With GGA-PBEsol, we obtain for Mn2SbN in P-6m2 (remark: not the ground state) a volume per atom of 12.3 Å3/atom. Calculations on orthorhombic ordered In0.5Ga0.5N in Pmc2_1, no. 26 with PET-OMAD-S (machine-learned potential) yield a volume per atom of 13.3 Å3/atom. Calculations on cubic Nb6NiAg in Pm-3, no. 200 with SevenNet-l3i5 (machine-learned potential) yield a volume per atom of 17.4 Å3/atom. In the lab, CCl3F3Si (C2/m) shows a volume of 21.24 Å³/atom (diffraction). With r2SCAN+D3(BJ)-ATM, we obtain for monoclinic CCl3F3Si in C2/m, no. 12 a volume per atom of 20.9 Å3/atom.